First-principles data

HSE06, corrected for spin-orbit coupling predicts that Bi12TiO20 (I23) has a calculated smallest direct gap of 3.51 eV.
In the lab, PbS (Fm-3m) shows a bulk modulus of 59.3 GPa (galena, single crystal, 298 K, from single-crystal elastic constants). B3LYP gives galena (lead monosulfide) a bulk modulus B_0 of 52 GPa.
LC-ωPBE gives orthorhombic PbVO2(SeO3)F (Pbca) (structure relaxed at the r²SCAN level) a calculated smallest direct gap of 9.30 eV.
In the lab, CePt2 (Fd-3m) shows a = 7.723 Å (C15 Cu2Mg type). r²SCAN+rVV10 predicts that CePt2 (Fd-3m) has an a-axis lattice constant of 7.723 angstrom.
G0W0@r²SCAN, plus r²SCAN's shift by spin-orbit coupling predicts that monoclinic K3CdB5O10 (P21/c) (structure relaxed at the r²SCAN level) has a calculated smallest direct gap of 7.16 eV.
Experiment gives Ca2Mg5Si8O22(OH)2 (C2/m) a refractive index of 1.622 (tremolite, single crystal, at 589 nm, mean of principal indices) and a size of the birefringence of 0.026 (tremolite, at 589 nm). DFT-LDA gives monoclinic Ca2Mg5Si8O22(OH)2 (C2/m) (remark: of the electrons alone, at long wavelengths) a refractive index of 1.68 and a double refraction of 0.0331.
r²SCAN0 gives A15 Cr3Ga a spin moment at the Cr site of 3.59 μB.
Experiment gives YSb (Fm-3m) a bulk modulus of 58 GPa (synchrotron powder X-ray diffraction under pressure). HSEsol gives rock-salt YSb (Fm-3m) a bulk modulus B_0 of 68 GPa.
r²SCAN gives spinel CdIn2O4 (Fd-3m) a cohesive energy (E_c) of 4.16 eV/atom.
r²SCAN+rVV10 gives GdRh2 (Fd-3m) a cohesive energy (E_c) of 6.05 eV/atom.
As measured, CuCrO2 (R-3m) has a bulk modulus of 156.7 GPa (powder, high-pressure X-ray diffraction). optB86b-vdW predicts that rhombohedral copper(I) chromite (CuCrO2) (R-3m) has a bulk modulus B_0 of 155 GPa.
In the lab, S (R-3) shows a = 10.818, c = 4.28 Å (rhombohedral S6, hexagonal axes). revPBE+D3 predicts that rhombohedral S (R-3) has an a-axis lattice constant of 10.470 angstrom and a cell parameter along the c axis of 3.970 angstrom.
HSE06+D3 predicts that orthorhombic monocalcium gallate (CaGa2O4) (Pna21) has a calculated smallest direct gap of 4.96 eV.
SCAN predicts that AuIn2 (Fm-3m) has a G_iso of 28.0 GPa, an aggregate Young's modulus of 75.6 GPa, a Poisson coefficient ν in the isotropic approximation of 0.351, an elastic tensor component C11 of 118 GPa, an elastic tensor component C12 of 67.7 GPa and an elastic tensor component C13 of 67.7 GPa.
OFR2 gives cubic rhodium triantimonide (RhSb3) (Im-3) a G_iso of 58.8 GPa, an aggregate Young's modulus of 148 GPa, a Poisson coefficient ν in the isotropic approximation of 0.258, an elastic tensor component C11 of 198 GPa, an elastic tensor component C12 of 53.9 GPa and an elastic tensor component C13 of 53.9 GPa.
revTPSS gives cubic Nd3Te4 (I-43d) (remark: 4f levels left out) a calculated energy band gap of 0.00 eV.